According to DFT-LDA, Ba4Ga4SnSe12 (P-421c) has a volume of 27.3 Å³ per atom. As measured, Ba4Ga4SnSe12 (P-421c) has a volume of 28.69 Å³/atom (153 K, diffraction). According to r2SCAN+D4, iron pyroborate (Fe2B2O5) (P-1) has a volume of 9.9 Å³ per atom. According to RPBE, perovskite NGO has a longitudinal speed of sound of 5.87 km/s, a transverse speed of sound of 3.18 km/s and a Debye temperature of 455 K. Experimentally, it has a Debye temperature of 514.2 K (77 K, from elastic constants, ultrasonic elastic constants). At the GGA-PBE level, CsCl-type MgAg shows a volume of 18.6 Å³ per atom. Experiment gives it a volume of 17.64 Å³/atom (diffraction). At the GGA-PBEsol level, dicalcium cuprate (Ca2CuO3) (Immm) shows a longitudinal speed of sound of 7.01 km/s, a transverse speed of sound of 3.96 km/s and a Debye temperature of 559 K. In experiments on it, the Debye temperature is 521 K (single crystal, calorimetric, heat capacity). According to BLYP, tetragonal LuLF has a lattice constant a of 5.219 Å and a lattice constant c of 10.737 Å. When it is measured, a = 5.13, c = 10.55 Å. According to HSE06+D3, rock salt niobium mononitride has a volume of 10.2 Å³ per atom. Experimentally, it has a volume of 10.57 Å³/atom (diffraction). At the GGA-PBEsol level, monoclinic molybdenum dioxide (P2_1/c) shows a volume of 10.8 Å³ per atom. Experiment gives it a volume of 10.96 Å³/atom (diffraction). At the G₀W₀@HSE06 level, Nb3Se5Cl7 (P2_1/m) (based on the r²SCAN-rVV10 crystal structure) shows a calculated least direct gap of 2.58 eV. Experiment gives it a band gap of 1.49 eV (monoclinic, 300 K). According to revPBE+D3, B20 cobalt monosilicide has a lattice constant a of 4.354 Å. In the lab, CoSi (P213) shows a = 4.438 Å (B20 (FeSi type)). At the PBE0 level, C15 LaRh2 shows a lattice constant a of 7.621 Å. In experiments on it, a = 7.646 Å (C15, X-ray diffraction). According to GGA-PBE, siderite (ferrous carbonate) has a volume of 9.9 Å³ per atom. When it is measured, the volume is 9.76 Å³/atom (diffraction).